First-principles data

Formula	Space group	Case	Theory	Remark	Result	experimental value
GaIn₃P₄	Cm	-	HSE06	-	computed minimum direct band gap 1.540 eV	In0.75Ga0.25P (P63mc): band gap 1.6 eV (nanostructure, 10 K, photoluminescence assigned to band-to-band emission)
MnNaO₂	P-1	-	PBE	-	a 2.859 angstrom; b-axis lattice constant 3.256 angstrom; c-axis length 5.578 angstrom; ρ_calc 4.058 g/cm^3; mean nearest-neighbour distance 2.034 angstrom	MnNaO2 (β, Pmmn): density 4.2 g/cm³
C₄Hf₃Nb₃	P3m1	-	PBE	doubtful: it includes the strain energy of another functional's geometry	formation energy -0.59 eV atom⁻¹	-
Al₂AsGa₃Sb₄	Cm	-1% equibiaxial strain in (001)	PBEsol	-	longest As–neighbour distance in the first coordination sphere 2.514 angstrom; out-of-plane strain normal to (001) 0.794 %	-
ilmenite-type O₃SnZn	-	+1% equibiaxial strain in (0001)	PET-OMat-S (machine-learned potential)	-	volume per atom 12.1 Å³ per atom	-
Li₃NaNb₂O₁₂Ta₂	Cm	+3% equibiaxial strain in (001)	PBE	-	longest O–neighbour distance in the first coordination sphere 2.487 angstrom; out-of-plane strain normal to (001) -1.998 %	-
Sb2SSeI2	-	sheet, +3% biaxial strain in its plane	PBE+D3(BJ)	-	conduction band minimum below the vacuum level 4.47 eV	-
BiI₆Sb	-	sheet	LDA	-	conduction band minimum below the vacuum level 4.08 eV	-
C₆SiSn₃	R3m	-	PET-OMAD-S (machine-learned potential)	-	c11 114.7 GPa; c12 113.8 GPa; c13 43.20 GPa; c33 207.7 GPa; c44 -100.3 GPa	-
BrPSi	Ima2	+1% [001] uniaxial strain	PBE+D3(BJ)	-	longest P–neighbour distance in the first coordination sphere 2.155 angstrom; average strain perpendicular to the loading direction -0.417 %	-
Ag₇CuNi₄Sn₄	Pm	+2% biaxial strain in (010), no Poisson relaxation	MACE-MPA-0 (machine-learned potential)	-	E_strain 6.379 meV atom⁻¹; mean in-plane stress σ∥ (positive = tensile) 2.841 GPa	-
CuPb₄S₄Se₄	R3m	-	PET-MAD-S 1.6 (machine-learned potential)	-	K0 41 GPa	-
HfN	P6₃/mmc	+2.4% [0001] uniaxial strain, lateral dimensions fixed	PBEsol	-	electronic DOS in a window of about ±0.2 eV centered on the Fermi energy 0.281 states/eV per atom; E_strain 11.06 meV atom⁻¹; axial stress under uniaxial loading (tensile positive) 12.98 GPa	-
BrClLi₆O₂	P4/mmm	+2% biaxial strain in (001), no Poisson relaxation	PBEsol	-	E_strain 3.565 meV atom⁻¹; mean in-plane stress σ∥ (positive = tensile) 2.345 GPa	-
HfPt3Se8	-	sheet	PBEsol	-	a 3.705 angstrom; b-axis lattice constant 12.40 angstrom; mean nearest-neighbour distance 2.518 angstrom; thickness d from the bottommost to the topmost atom 3.188 angstrom; minimum first-shell distance around Hf 2.655 angstrom; longest Hf–neighbour distance in the first coordination sphere 2.664 angstrom	-
S₂SeSn₅Te₂	I4mm	-	PBE	-	ρ_calc 5.555 g/cm^3; mean nearest-neighbour distance 2.849 angstrom; a 4.338 angstrom; c-axis length 31.52 angstrom; average distance from the Sn site to its first coordination shell 3.059 angstrom	-
Si₄Ti₂VW	Pmmm	-	r²SCAN	-	computed E_gap 0.00 eV	-
As₂Cu₂NiO₇	C2/c	-	r²SCAN	-	max. atomic spin moment ms 1.630 μB	-
graphite (C)	P6₃/mmc	-	r2SCAN+rVV10	-	lowest optical phonon frequency at Γ (imaginary shown as negative) 48.44 1/cm	-
AlMo₂N₆W₃	Cm	-	PBE	-	minimum first-shell distance around W 2.105 angstrom; longest W–neighbour distance in the first coordination sphere 2.268 angstrom	-
SSeTi	P3m1	keeping the MoSSe lattice	PBE+D3(BJ)	-	mean nearest-neighbour distance 2.444 angstrom; average nearest-neighbor distance at the 6-coordinate Ti site 2.459 angstrom	-
MoSi₆W₂	C222	+2% equibiaxial strain in (001)	PBE	-	E_strain 12.58 meV atom⁻¹; mean in-plane stress σ∥ (positive = tensile) 7.215 GPa	-
La₅O₉Sc	R3	-	HSE06	-	computed E_gap 5.33 eV	-
Ti2HfCN2	P-3m1	-	PBE	-	computed E_gap 0.00 eV	-
WC	Cmcm	-	optB86b-vdW	-	electronic DOS in a window of about ±0.2 eV centered on the Fermi energy 0.425 states/eV per atom; mean Fermi speed 7.090 10⁵ m/s	-
FeLiP	P4/nmm	-3% [001] uniaxial strain	PET-MAD-S 1.6 (machine-learned potential)	-	volume per atom 12.9 Å³ per atom	-
TiWSe2	P-3m1	-	PET-OMat-S (machine-learned potential)	-	volume per atom 16.9 Å³ per atom	-
La₂OSe₂	P2₁/c	-	PBEsol	-	volume per atom 23.8 Å³ per atom	-
C₄TaZr₃	P-6m2	-	MACE-MPA-0 (machine-learned potential)	-	formation energy -0.56 eV atom⁻¹	-
CdTe₂Zn	P3m1	+0.75% [11-20] uniaxial strain	bond-order (force field)	-	lowest optical phonon frequency at Γ (imaginary shown as negative) 61.99 1/cm	-
In₂NbNi₉	P4/mmm	-	PET-OMat-S (machine-learned potential)	-	shear modulus (VRH average) 76.84 GPa; VRH Young's modulus 200.6 GPa; c11 243.2 GPa; c12 137.7 GPa; c13 136.3 GPa; c33 236.3 GPa	-
half-Heusler AsLiZn	-	-	r²SCAN	doubtful: it includes the strain energy of another functional's geometry	formation energy -0.64 eV atom⁻¹	-